First-principles data

Crystal & Space group & Case & experiment & Method & Remark & Result \\
\hline
Nb2CAl & R-3m & - & - & DFT (r2SCAN) & - & electronic DOS in a window of about ±0.4 eV centered on the Fermi energy 0.537 states/eV per atom \\
VCoNiSi3 & R3m & neutral V vacancy (4-fold site), 36-atom cell, from the pure elements & - & DFT (r2SCAN) & - & defect formation energy 1.8 eV \\
triclinic NaLi3PbO4 & P-1, no. 2 & - & - & DFT (LDA) & doubtful: it includes the strain energy of another functional's geometry & ΔH_f -1.9 eV per atom \\
TaTi & Pm-3m & - & - & DFT-PBE & - & calculated band-gap energy 0.0 eV \\
chalcopyrite-type zinc tin antimonide (110) surface & - & 8.9 Å thick film & bulk ZnSnSb2 (chalcopyrite, I-42d): band gap = 0.4 eV & HSE03 & - & calculated lowest direct band-gap energy E_dir 0.945 eV \\
MgZn3O4 & Amm2 & neutral Zn vacancy (site 1 of 2), 32-atom cell & Mg0.25Zn0.75O (alloy, wurtzite, P63mc): band gap = 3.8 eV (film, 300 K, optical absorption) & hybrid DFT (HSE06) & - & calculated widest DOS gap near the Fermi level E_F 1.671 eV; calculated ε(lowest unoccupied) − ε(highest occupied) 0.384 eV; total spin moment per cell 2 μB; maximum local spin moment 0.509 μB \\
PtAs2 & C2/m & (001) surface, 11.0 Å film & - & DFT-PBEsol & - & nearest-neighbor distance averaged over all atoms 2.494 Å; film thickness (nucleus to nucleus) 9.605 Å; closest atom–atom distance 2.450 Å \\
aluminium nitride (10-10) surface & - & 8.1 Å thick film & bulk AlN (2H, P63mc): band gap = 6.2 eV (300 K) & HSE06+D3(BJ) & - & calculated lowest direct band-gap energy E_dir 3.828 eV \\